At the MACE-MPA-0 (machine-learned potential) level, SmSF (space group P4/nmm) (at 12 GPa) shows an atomic volume of 16.1 Å³ per atom. Experiment gives SmSF (P4/nmm) at ambient pressure a volume of 17.29 Å³/atom (diffraction).

At the HSE06+D3 level, BaIn2O4 (space group R-3m) (+3.6% shear deformation between [1-100] and [11-20]) shows a calculated lowest direct band-gap energy E_dir of 2.702 eV, a total energy per atom referenced to zero strain of 1.342 meV per atom and a shear component of the stress tensor of 0.704 GPa. In the lab, unstrained BaIn2O4 (monoclinic, P21/c) shows a band gap of 2.8 eV (powder, diffuse reflectance).

According to PBEsol, Eu3SnZnTe5 (space group R3m) (-1.5% biaxial strain in the (0001) plane) (remark: doubtful: the average over energy may be far from the value at the Fermi level itself, and can even change the other way) has a density of states within about 0.2 eV of the Fermi energy of 1.265 states/eV per atom and a near-EF spin polarization of 92.19 %.

At the r2SCAN level, V4Ru4Zn3Cu (space group I4mm) shows a density of states within about 0.4 eV of the Fermi energy of 0.612 states/eV per atom.

According to OFR2, Cr13Sn3 (space group Pm-3m) (remark: doubtful) has a net spin moment of 0.38 μB per atom.

According to MACE-MPA-0 (machine-learned potential), TaPd6Sb (space group P4/mmm) has an atomic volume of 16.3 Å³ per atom.

According to Hartree-Fock, tin(IV) oxide (SnO2) (space group I-42d) has a B0 of 16 GPa. When SnO2 (P42/mnm) is measured, the bulk modulus is 203 GPa (polycrystal, 293 K, adiabatic).

According to B3PW91, PbMg2Se2Te (space group Immm) (+1.5% strain applied along the [001] axis) has a calculated bandgap energy of 1.45 eV.

According to rev-vdW-DF2, WTe2 (space group P-6m2) has an atomic volume of 26.0 Å³ per atom.

At the LDA level, Cs2Rb2Hg2PAs (space group Pm) (remark: doubtful: it includes the strain energy of another functional's geometry) shows a ΔEf of -0.31 eV/atom.

At the r2SCAN-L level, ordered Sn0.125Ge0.125Si0.75 (space group I-4) (ε_biax = -1.2% in the (100) plane) shows a calculated bandgap energy of 0.61 eV.

According to SCAN, CaB2O4 (space group Cccm) has a median of the optical transition energies of 14.09 eV.